Crystal & Symmetry & experimental value & Method & Result \\
\hline
Ti4Mo & C2/m & - & HSE & density of states within about 0.2 eV of the Fermi level 0.931 states/eV per atom \\
TaFeCSe2 & P3m1, No. 156 & - & rev-vdW-DF2 & density of states within about 0.2 eV of the Fermi level 0.418 states/eV per atom \\
ordered HgSe0.5Te0.5 & R3m, No. 160 & - & r²SCAN & volume 32.5 Å³ per atom \\
ordered Mg0.5Cd0.5S & I-42d, No. 122 & - & HSE12s & computed band gap 3.32 eV \\
NiSc2Mg2 & Fmmm, No. 69 & - & GGA-PBEsol & density of states within about 0.4 eV of the Fermi level 0.703 states/eV per atom \\
HAlO2 & Cmc21, No. 36 & formation enthalpy = -996.1 kJ/mol (calorimetry) & rVV10 & formation energy -2.43 eV per atom \\
AgCu3 & I4/mmm, No. 139 & - & PET-MAD-S 1.6 (machine-learned potential) & lowest optical phonon at the zone centre (negative if imaginary) 118.8 cm⁻¹ \\
CuSr2Ba & P4mm, No. 99 & - & r²SCAN & resistivity times mean free path, ρλ (along c) 25.87 10⁻¹⁶ Ω m² \\